First-principles data

Formula; Space group; System; Functional; Result; measured
cuprite (Cu2O); -; -; DFT (PBE); lattice parameter a 4.295 angstrom; a = 4.26 Å (cubic)
defect chalcopyrite ZnGa2S4; -; aluminum on the zinc site, substitution level 1/5; r2SCAN meta-GGA; "lattice parameter a 5.348 angstrom; c lattice constant 10.40 angstrom; doped-site bond distance d_avg, averaged over the 4 nearest neighbours 2.275 angstrom; relative variation of the volume per atom 1.667 %"; -
PbSn2O3; P2_1/m; -; DFT (PBEsol); "lattice parameter a 6.216 angstrom; unit-cell parameter b 3.907 angstrom; c lattice constant 9.038 angstrom; mass density 7.492 g/cm3; mean nearest-neighbour distance 2.199 angstrom; ∠(a, c) of the conventional cell 95.77 degrees"; -
IrPdGe; P4/nmm; -; r2SCAN meta-GGA; "lattice parameter a 3.888 angstrom; c lattice constant 6.262 angstrom"; -
GaAlAs2; P1; -; DFT-LDA; "lattice parameter a 3.964 angstrom; unit-cell parameter b 6.520 angstrom; c lattice constant 10.47 angstrom"; -
Ni; Fm-3m; Zn substituting for Ni, 1 in 27; DFT (PBEsol); "lattice parameter a 3.470 angstrom; doped-site bond distance d_avg, averaged over the 12 nearest neighbours 2.467 angstrom; relative variation of the volume per atom 0.712 %"; -
YInO3; R3c; -; DFT (PBEsol); "lattice parameter a 5.635 angstrom; c lattice constant 14.74 angstrom"; -
Ge3Sn; P3m1; As substituting for Ge (next to 1 Ge and 3 Sn), 1 in 27; DFT (PBE); "lattice parameter a 4.224 angstrom; c lattice constant 6.981 angstrom; doped-site bond distance d_avg, averaged over the 4 nearest neighbours 2.650 angstrom; relative variation of the volume per atom 0.335 %"; -
fcc Au; -; manganese substitutional, substitution level 1/27; DFT (PBEsol); "lattice parameter a 4.096 angstrom; doped-site bond distance d_avg, averaged over the 12 nearest neighbours 2.864 angstrom; relative variation of the volume per atom -0.505 %"; -
Ga3As2Sb; P3m1; Sn substituting for Sb (site 1 of 2), 1 in 6; r2SCAN meta-GGA; "lattice parameter a 4.107 angstrom; c lattice constant 20.29 angstrom; doped-site bond distance d_avg, averaged over the 4 nearest neighbours 2.577 angstrom; relative variation of the volume per atom -0.312 %"; -
CaZn2Sb2; -; (10-11) slab, thickness: approx. 14 Å; DFT (PBE); "lattice parameter a 4.491 angstrom; unit-cell parameter b 16.85 angstrom; mean nearest-neighbour distance 2.770 angstrom; z_max − z_min of the atomic positions 11.12 angstrom"; -
TiNbCo4; F-43m; tantalum on the niobium site, substitution level 1/4; DFT (PBEsol); "lattice parameter a 6.592 angstrom; doped-site bond distance d_avg, averaged over the 16 nearest neighbours 2.762 angstrom; relative variation of the volume per atom 0.116 %"; -
alpha-Ti2O3; -; -; DFT (PBEsol); "lattice parameter a 5.049 angstrom; c lattice constant 13.90 angstrom; mass density 4.665 g/cm3; mean nearest-neighbour distance 2.002 angstrom; shortest interatomic contact 2.002 angstrom"; a = 5.149, c = 13.642 Å (corundum, 298 K), density 4.49 g/cm³ (corundum)
A15 Nb3Os; Pm-3n; -; DFT (PBE); lattice parameter a 5.157 angstrom; a = 5.14 Å (experimental value quoted from earlier compilations)
BiMn2SbO6; R3; -; DFT (PBE); "lattice parameter a 5.599 angstrom; c lattice constant 14.09 angstrom"; -
cubic BAs; F-43m; Te substituting for As, 6.25% Te; r2SCAN meta-GGA; "lattice parameter a 4.817 angstrom; doped-site bond distance d_avg, averaged over the 4 nearest neighbours 2.237 angstrom; relative variation of the volume per atom 1.904 %"; -
Ta2NbN3; P-62m; -; DFT (PBE); "lattice parameter a 5.117 angstrom; c lattice constant 2.893 angstrom; mass density 12.58 g/cm3; mean nearest-neighbour distance 2.231 angstrom; shortest interatomic contact 2.226 angstrom"; -
zinc-blende InP; F-43m; -; DFT (PBE); lattice parameter a 5.959 angstrom; a = 5.868 Å (zincblende, 77 K)
WSiGe; Pmmn; -; DFT (PBE); "lattice parameter a 3.280 angstrom; unit-cell parameter b 8.072 angstrom; c lattice constant 6.593 angstrom; mass density 10.83 g/cm3; mean nearest-neighbour distance 2.642 angstrom; shortest interatomic contact 2.616 angstrom"; -
Bi2Te3-type In2Te3; R-3m; Bi substituting for Te (6-fold site), 4.76% Bi; PBE+D3(BJ); "lattice parameter a 4.298 angstrom; c lattice constant 28.09 angstrom; doped-site bond distance d_avg, averaged over the 6 nearest neighbours 3.142 angstrom; relative variation of the volume per atom -0.077 %"; -
Zr3Ti2Si3; P6_3/mcm; -; r2SCAN meta-GGA; "lattice parameter a 7.795 angstrom; c lattice constant 5.325 angstrom"; -
PbHgS2; R3m; arsenic on the sulfur site (3-fold site), As doping level: 7.14%; r2SCAN+rVV10; "lattice parameter a 4.067 angstrom; c lattice constant 22.55 angstrom; doped-site bond distance d_avg, averaged over the 3 nearest neighbours 2.607 angstrom; relative variation of the volume per atom 0.303 %"; -
rock salt BaS; Fm-3m; -; DFT (PBEsol); lattice parameter a 6.362 angstrom; a = 6.386 Å (powder, XRD)
SiC; P3m1; nitrogen on the carbon site (site 5 of 5), substitution level 1/20; DFT (PBE); "lattice parameter a 3.092 angstrom; c lattice constant 12.62 angstrom; doped-site bond distance d_avg, averaged over the 4 nearest neighbours 1.930 angstrom; relative variation of the volume per atom -0.459 %"; -